compound; symmetry; case; method; calculated Eg [eV]; lab value
SnGe3O8; Immm; -; hybrid DFT (HSE06); 3.28; -
Ge5Si; Pbam; -; DFT (r2SCAN); 0.60; -
ScTaO4; I41/a; -; r2SCANh; 4.06; -
RhB; P-6m2; -; DFT (r2SCAN); 0.00; -
HgAsP; C2221; -; hybrid DFT (HSE06); 0.87; -
Ta3S4; P-6m2; no spin; DFT (r2SCAN); 0.00; -
MgAgP; P-43m; -; hybrid DFT (HSE06); 0.35; -
Na8(NO3)6(O2); R-3; -; r2SCAN+rVV10; 1.90; -
SrMo4O8; P-1; -; hybrid DFT (HSE06); 0.96; -
ordered Rb0.25K0.75TaO3; Im-3m; -; hybrid DFT (HSE06); 3.66; -
Li5Ga2Al2; P-3m1; -; DFT (PBEsol); 0.00; -
GeO2; P-31m; -; hybrid DFT (HSE06); 3.13; GeO2 (rutile, P42/mnm): band gap 4.68 eV (10 K, optical absorption)
MgAl2SnP4; I-4; -; DFT (r2SCAN); 1.71; -
RbBa2GaSe4; Pnma; -; DFT (r2SCAN); 3.01; -
YHfZrPt2AuSb4; I212121; -; hybrid DFT (HSE06); 0.82; -
Ba2SrCa2Ge2N6; C2/c; -; r2SCANh; 2.59; -
chalcopyrite CdGeAs2; I-42d; -; DFT (r2SCAN); 0.10; band gap 0.57 eV
RbLuF4; P21/c; -; DFT (r2SCAN); 6.85; -
Be3Si3O6N2; R3; -; hybrid DFT (HSE06); 6.76; -
Ag3PSe4; P21212; -; hybrid DFT (HSE06); 1.28; -
CsAsCl2F2; Cmcm; -; hybrid DFT (HSE06); 5.47; -
SrPb4Te5; I4/m; -; DD-RSH-CAM with spin-orbit coupling; 0.93; -
YB2C3; Cmmm; -; DFT (r2SCAN); 0.00; -
Cs2TlAs7; P212121; -; r2SCAN+rVV10; 0.99; -